First-principles data

| Formula | Symmetry | System | Theory | Remark | Result | experiment |
|---|---|---|---|---|---|---|
| La2Ni4SiGe3 | Amm2 | - | DFT (PBE) | doubtful | electronic density of states near the Fermi level (within about 0.4 eV) 0.750 states/eV per atom | - |
| baddeleyite (zirconium oxide) | - | (010)-oriented surface, 5.2 Å film | HSE06@PBE | - | theoretical smallest valence-to-conduction band gap at the same k-point 3.698 eV | bulk ZrO2 (monoclinic, P21/c): smallest direct gap = 5.3 eV (electron energy loss spectroscopy) |
| GaIn3Se4 | Cm, monoclinic | - | revPBE+D3(BJ) | - | hole conductivity effective mass (directional harmonic mean) 0.138 m₀ | - |
| Al2AsGaP2(11-20) slab | P3m1, trigonal | 3.9 Å film | DFT (PBE) | - | specific surface energy 0.60 J/m2 | - |
| tetragonal hafnium dioxide | - | Hf_i^{×}, under +2.25% of biaxial strain in the (001) plane, 24-atom cell | DFT (PBEsol) | - | theoretical widest band gap in the vicinity of the Fermi level 2.142 eV; theoretical E_LUMO − E_HOMO 0.960 eV | undoped HfO2 (monoclinic, P21/c): band gap = 5.7 eV |
| hexagonal gadolinium(III) oxide(0001) slab | P-3m1, trigonal | 11.5 Å film | DFT (PBEsol) | - | magnetic moment 2.80 μ_B/atom | - |
| SnGeSeTe | R3m | (11-20) surface, 8.3 Å film | hybrid DFT (HSE06) | - | electron affinity χ 3.87 eV | - |
| GeSi | Iba2, orthorhombic | Ge_i^{×}, 32-atom cell, Si-rich | LAK | doubtful: it includes the strain energy of another functional's geometry | ΔE_f 3.75 eV | - |